PdNiAg2 in Pmmm, -0.8% equibiaxial strain in (010) by RPBE => volume per atom 15.9 Å3/atom
GeZrO4 in Pc by r²SCAN => electron effective mass m* 0.96 mₑ
Cd4SiS6 in Cc by GGA-PBEsol => enthalpy of formation -0.66 eV per atom
CdHgAsCl in P3m1, at a pressure of 1.5 GPa by GGA-PBE => a-axis length 4.484 Å, c 6.943 Å, density ρ 5.815 g/cm3, mean distance to the closest neighbouring atom 2.611 Å, shortest bond length from Hg to its first coordination sphere 2.523 Å, distance from Hg to its farthest first-shell neighbor 2.523 Å
AgAlSSe in Cc by PBEsol0 => computed band-gap energy 3.23 eV
BiInSb2Te6 in R3m, at a pressure of 1 GPa by r²SCAN => total DOS at the Fermi energy 0.015 states/eV per atom
Hf3ZrC3As in Pmmm by r²SCAN => volume per atom 14.4 Å3/atom
α-rhodium sesquioxide, +1% equibiaxial strain in (10-10) by GGA-PBEsol (remark: doubtful) => energy difference ΔE with respect to the unstrained lattice 1.912 meV atom⁻¹
B2 cobalt aluminide by GGA-PBEsol => stiffness matrix element C44 152.3 GPa, ν_VRH 0.246, aggregate compressional wave velocity V_P 7.454 km s⁻¹, polycrystalline shear wave velocity 4.325 km s⁻¹, Debye temperature from elastic constants 637.7 K; vs experiment: Debye temperature = 630 K (calorimetric, adiabatic low-temperature calorimetry)
GeSi3O8 in P321, -1% equibiaxial strain in (0001) by GGA-PBEsol => a-axis length 5.016 Å, c 17.67 Å, density ρ 2.458 g/cm3, mean distance to the closest neighbouring atom 1.636 Å, shortest bond length from O to its first coordination sphere 1.619 Å, strain perpendicular to the (0001) plane 0.264 %
HgZnSSe in P3m1 by GGA-PBEsol => wavenumber of the lowest-lying optical phonon at the Brillouin zone centre (negative if imaginary) 16.89 cm-1
MnFePtNi5 in P4/mmm by WC (remark: doubtful: it includes the strain energy of another functional's geometry) => enthalpy of formation -0.13 eV per atom